Simulation summary

According to PBEsol, orthorhombic Cd$_{4}$ZnS$_{3}$Se$_{2}$ in Imm2 (remark: without LO-TO splitting) has an ω$_{max}$(Γ) of 308 1/cm.
At the PBEsol level, monoclinic ordered W$_{0.5}$Mo$_{0.5}$Si$_{2}$ in C2/m (remark: without LO-TO splitting) shows an ω$_{max}$(Γ) of 440 1/cm.
At the PET-OMat-S (machine-learned potential) level, Nb2WMo3 in Cmm2 (remark: without LO-TO splitting) shows an ω$_{max}$(Γ) of 244 1/cm.
At the SevenNet-l3i5 (machine-learned potential) level, HfZr2N3 in Immm (remark: without LO-TO splitting) shows an ω$_{max}$(Γ) of 477 1/cm.
At the PET-OMat-S (machine-learned potential) level, orthorhombic Fe$_{2}$PtNi in Pmmm (remark: without LO-TO splitting) shows an ω$_{max}$(Γ) of 242 1/cm.
According to PET-MAD-S 1.6 (machine-learned potential), rhombohedral W$_{2}$Mo$_{5}$ in R-3m (remark: without LO-TO splitting) has an ω$_{max}$(Γ) of 202 1/cm.
According to SevenNet-0 (machine-learned potential), orthorhombic Ta$_{2}$VC$_{3}$ in Immm (remark: without LO-TO splitting) has an ω$_{max}$(Γ) of 547 1/cm.
At the PBE level, TaRu2Al in P4/mmm (remark: without LO-TO splitting) shows an ω$_{max}$(Γ) of 352 1/cm.
In the lab, BiSbSe2Te (R3m) shows a highest zone-centre phonon of 186.6 cm⁻¹ (5 K, polarised Raman scattering). According to PBE+D3(BJ), rhombohedral BiSbSe$_{2}$Te in R3m (remark: without LO-TO splitting) has an ω$_{max}$(Γ) of 180 1/cm.
According to PET-OMAD-S (machine-learned potential), trigonal HfWVC$_{3}$ in P3m1 (remark: without LO-TO splitting) has an ω$_{max}$(Γ) of 695 1/cm.
According to PET-OMAD-S (machine-learned potential), rhombohedral PdPtTe$_{2}$ in R3m (remark: without LO-TO splitting) has an ω$_{max}$(Γ) of 202 1/cm.
According to PBE, KLaTi2O6 in I-42m (remark: without LO-TO splitting) has an ω$_{max}$(Γ) of 773 1/cm.